{"compound": "AlPtMn", "space_group": "No. 194", "method": "r²SCAN", "formation energy [eV per atom]": -0.85}
{"compound": "WV2S4Se2", "space_group": "P3m1", "method": "HSE06+D3(BJ)", "remark": "doubtful: it includes the strain energy of another functional's geometry", "formation energy [eV per atom]": -0.92}
{"compound": "Ti3Al7", "space_group": "C2/m", "method": "PBEsol", "formation energy [eV per atom]": -0.42}
{"compound": "Sc2AsSb", "space_group": "R-3m", "method": "GAM", "formation energy [eV per atom]": -0.58}
{"compound": "Mo2Co5Ir", "space_group": "Amm2", "method": "HSE06", "remark": "doubtful: it includes the strain energy of another functional's geometry", "formation energy [eV per atom]": 0.16}
{"compound": "CdPd₂Ba", "space_group": "No. 59", "method": "AM05", "remark": "doubtful: it includes the strain energy of another functional's geometry", "formation energy [eV per atom]": -0.44}
{"compound": "CoPtMo", "space_group": "No. 11", "method": "MACE-MPA-0 (machine-learned potential)", "formation energy [eV per atom]": -0.15}
{"compound": "NbPt2Co", "space_group": "P4/mmm", "method": "RPA@r2SCAN", "remark": "doubtful: it includes the strain energy of another functional's geometry", "formation energy [eV per atom]": -0.48}
{"compound": "Cr3Ga", "space_group": "Pm-3n", "method": "r²SCAN", "formation energy [eV per atom]": 0.15, "experiment": "formation enthalpy -47.1 kJ/mol (give or take 0.019, by high-temperature direct synthesis calorimetry)"}
{"compound": "Zn₂BeSe₂Te", "space_group": "No. 156", "method": "HSE06", "formation energy [eV per atom]": -0.76}
{"compound": "Hg₂OS", "space_group": "No. 122", "method": "PBEsol", "formation energy [eV per atom]": -0.19}
{"compound": "MgTiH6", "space_group": "R-3", "method": "vdW-DF3-opt1", "formation energy [eV per atom]": 0.10}
{"compound": "ZrAl2", "space_group": "P6222", "method": "HSE06", "formation energy [eV per atom]": -0.17, "experiment": "ZrAl2 (C14 Laves, MgZn2 type (hP12), P63/mmc): formation enthalpy -168.9 kJ/mol (298 K, solution calorimetry in liquid Al)"}
{"compound": "V2Mn3CoSn2", "space_group": "R3m", "method": "HSE06", "remark": "doubtful: it includes the strain energy of another functional's geometry", "formation energy [eV per atom]": 0.54}
{"compound": "Al₂Ag₃Sr", "space_group": "No. 191", "method": "AM05", "formation energy [eV per atom]": -0.23}
{"compound": "AlAu₂Zr", "space_group": "No. 225", "method": "r²SCAN", "formation energy [eV per atom]": -0.59}
{"compound": "Ni₆CrSi", "space_group": "No. 123", "method": "MS0", "remark": "doubtful", "formation energy [eV per atom]": -0.18}
{"compound": "HfCoSn", "space_group": "P-62m", "method": "PET-OMat-S (machine-learned potential)", "formation energy [eV per atom]": -0.43}
{"compound": "CdBaPCl", "space_group": "No. 160", "method": "PET-MAD-S 1.6 (machine-learned potential)", "formation energy [eV per atom]": -1.40}
{"compound": "Mn2FeGaN", "space_group": "P4/mmm", "method": "rMS-RPBEl", "formation energy [eV per atom]": -0.18}
{"compound": "Lu6Ga2N", "space_group": "Fm-3m", "method": "revTPSS", "remark": "doubtful: it includes the strain energy of another functional's geometry", "formation energy [eV per atom]": -0.86}
{"compound": "Ge₅C₇", "space_group": "No. 8", "method": "rSCAN", "remark": "doubtful: it includes the strain energy of another functional's geometry", "formation energy [eV per atom]": 1.03}
{"compound": "ZnBaAsF", "space_group": "No. 129", "method": "PET-MAD-S 1.6 (machine-learned potential)", "formation energy [eV per atom]": -2.15}
{"compound": "YSeF", "space_group": "C2/m", "method": "RPA@r2SCAN", "formation energy [eV per atom]": -3.09}